According to DFT (r2SCAN), Co5Fe3Sc4 [P-6m2] has a volume per atom of 14 Å³ per atom.
At the DFT (r2SCAN) level, Cr3V3Nb4Si2 [P-6m2] shows a bulk modulus of 217 GPa.
At the DFT (r2SCAN) level, Ti2In2O7 [C2/m] shows a mass density of 4.82 g/cm3, a formation energy with respect to competing phases of 33 meV per atom and a cohesive energy (E_coh) of 5.72 eV/atom.
According to r2SCAN+rVV10, MnMg2N2(20-1) surface [C2/m] has a surface formation energy of 1.1 J m⁻².
At the DFT (r2SCAN) level, the (11-20) surface of β-Si3N4 [P63/m] shows a surface formation energy of 2.2 J m⁻². When Si3N4 (phase not stated) is measured, the mean surface energy is 1.8 J/m² (clean powder).
At the r2SCAN+rVV10 level, calcium silicon nitride [I-42d] shows a volume per atom of 12 Å³ per atom. In experiments on CaSiN2 (Pbca), the volume is 12.11 Å³/atom (150 K, diffraction).
According to DFT (r2SCAN), Al12Co10SrLi7 [P4/nmm] (remark: the magnetic order is undecided) has a maximum magnetic moment on an individual atom of 0.74 μB, a magnetization of 0.07 T and an abs(P(EF)) of 6 %.
At the DFT (r2SCAN) level, AlRe3HfSc [P63mc] shows a mass density of 13.23 g/cm3, a formation energy with respect to competing phases of -5 meV per atom, a cohesive energy (E_coh) of 6.60 eV/atom and a total DOS at the Fermi energy of 0.45 per eV per atom.
According to DFT (r2SCAN), ZnIrCa(112) surface [Cmcm] has a vacuum work function of 3.3 eV.
According to DFT (r2SCAN), the (010) surface of Rb2Ce2Ti3O10 [Cmce] has a surface formation energy of 0.1 J m⁻².
At the DFT (r2SCAN) level, lanthanum gadolinium oxide [Pnma] shows an E_form of -3.7 eV/atom.
At the DFT (r2SCAN) level, PtNiMg2(110) surface [Fm-3m] shows a vacuum work function of 4.1 eV.
According to r2SCAN+rVV10, Sn4Pt4Te3S [R3] has an E_form of -0.6 eV/atom.
According to DD-r2SCANH, potassium fluoride [P63/mmc] has a bandgap difference (lowest direct − fundamental, DD-r2SCANH) of 0.00 eV.
According to DFT (r2SCAN), NiMo4C2(110) surface [I4/mmm] (no spin) has a surface formation energy of 1.8 J m⁻².
According to DFT (r2SCAN), Sc2ON(100) surface [I41/amd] has a vacuum work function of 1.8 eV.
According to DFT (r2SCAN), Ir10Co8Mn2B(0001) surface [R3m] has a H2O adsorption energy (r2SCAN) of -0.51 eV.
At the r2SCAN+rVV10 level, SnCu2Cs2S4 [Fddd] shows an E_form of -0.8 eV/atom.
According to r2SCAN+U, CuY2O4 [Cmce] has a net magnetization of 0.0 μB per atom.
At the DFT (r2SCAN) level, InTi36MgSi16N18 [Amm2] shows an E_form of -1.3 eV/atom.
According to DFT (r2SCAN), NiZr2Si4SbTe [P4/nmm] has a net magnetization of 0.0 μB per atom.
At the r2SCAN+rVV10 level, Ga3TlAs4 [I-42m] shows a computed energy gap of 0.2 eV.
According to r2SCAN+rVV10, Bi2CuNd(102) surface [P4/nmm] has a surface formation energy of 0.9 J m⁻².
At the DFT (r2SCAN) level, Ag16Cd7PdSi8Se24S8 [Cm] (remark: or more) shows a maximum eigenvalue of the hole effective-mass tensor of 50 mₑ.
According to DFT (r2SCAN), Na2Sr2O6 [I213] has an E_form of -1.7 eV/atom.
At the DFT (r2SCAN) level, Al15OsCo15B [Cm] shows a net magnetization of 0.0 μB per atom.
According to HSE06+D3, W2Ga3S7 [P-6] has a net magnetization of 0.0 μB per atom.
According to r2SCAN+rVV10, Ti3HfC4 [Pm-3m] has a bulk modulus of 257 GPa.
At the r2SCAN+rVV10 level, gallium sesquisulfide [Imm2] shows a mass density of 2.60 g/cm3, a formation energy with respect to competing phases of 34 meV per atom and a cohesive energy (E_coh) of 3.84 eV/atom. Experiment gives Ga2S3 (Cc) a cohesive energy of 3.92 eV per atom (heats of formation). Experiment gives Ga2S3 (α, monoclinic, Cc) a density of 3.74 g/cm³.
At the DFT (PBEsol) level, Tl2Nb5Te2 [P4/mmm] shows an E_form of -0.2 eV/atom.
At the r2SCAN+U level, Mg3Co2Mn2O8 [C2/m] shows a magnetization of 0.15 T and a min(E_non-FM) − EFM of -45 meV per magnetic atom.
At the DFT (r2SCAN) level, the (010) surface of BiAsO3 [P21/c] shows a surface formation energy of 0.2 J m⁻².